DFT results

| Formula | Symmetry | experimental value | Method | Volume after relaxation with a machine-learning interatomic potential instead of DFT [A^3/atom] | Formation energy from a machine-learning potential on its own relaxed structure without DFT relaxation [eV atom⁻¹] | ΔE_MLIP vs. competing phases (MLIP-relaxed, not DFT-relaxed) [meV per atom] |
|---|---|---|---|---|---|---|
| W10CoSi | P4mm | - | a learned potential, on a structure that the potential relaxed and DFT didn't | 15.10 | 0.038 | 135 |
| AlAu2ZnTe4 | I-42m | - | a learned potential, on a structure that the potential relaxed and DFT didn't | 28.69 | -0.243 | 106 |
| InIrLu | P-62m | - | a learned potential, on a structure that the potential relaxed and DFT didn't | 20.11 | -0.748 | 5 |
| RuAs (ruthenium arsenide) | P4/nmm | - | a learned potential, on a structure that the potential relaxed and DFT didn't | 19.58 | 0.104 | 462 |
| PbAl2O4 (lead aluminate) | P1 | volume 14.14 Å³/atom (diffraction) | a learned potential, on a structure that the potential relaxed and DFT didn't | 14.72 | -2.734 | 85 |
| Pt2Li | P-3m1 | Pt2Li (Fd-3m): volume 18.29 Å³/atom (diffraction) | a learned potential, on a structure that the potential relaxed and DFT didn't | 14.03 | -0.309 | 137 |
| Al4Mg3O9 | C2/m | - | a learned potential, on a structure that the potential relaxed and DFT didn't | 8.58 | -3.298 | 92 |
| V2InLi3O8 | P1 | - | a learned potential, on a structure that the potential relaxed and DFT didn't | 13.18 | -2.326 | 61 |
| V4Ga6Ca5O24 | I4_122 | - | a learned potential, on a structure that the potential relaxed and DFT didn't | 12.04 | -2.655 | 56 |
| ZrLiTe5 | Cmcm | - | a learned potential, on a structure that the potential relaxed and DFT didn't | 32.28 | -0.590 | 157 |
| Hf7CaS12 | C2/m | - | a learned potential, on a structure that the potential relaxed and DFT didn't | 21.00 | -1.829 | 34 |
| Ga4Au2PtNa | P4/mmm | - | a learned potential, on a structure that the potential relaxed and DFT didn't | 19.04 | -0.355 | 54 |
| TiMg2O3 | R3m | - | a learned potential, on a structure that the potential relaxed and DFT didn't | 9.32 | -2.879 | 124 |
| SnIrGe | R-3m | - | a learned potential, on a structure that the potential relaxed and DFT didn't | 19.03 | -0.243 | 77 |
| RuZr2BaS | P4/nmm | - | a learned potential, on a structure that the potential relaxed and DFT didn't | 24.53 | -0.838 | 428 |
| SnPt3 | P6_3/mmc | SnPt3 (Pm-3m): volume 16.00 Å³/atom (diffraction), formation enthalpy -200 kJ/mol (give or take 0.022, at 298 K, by direct calorimetry) | a learned potential, on a structure that the potential relaxed and DFT didn't | 15.91 | -0.367 | 48 |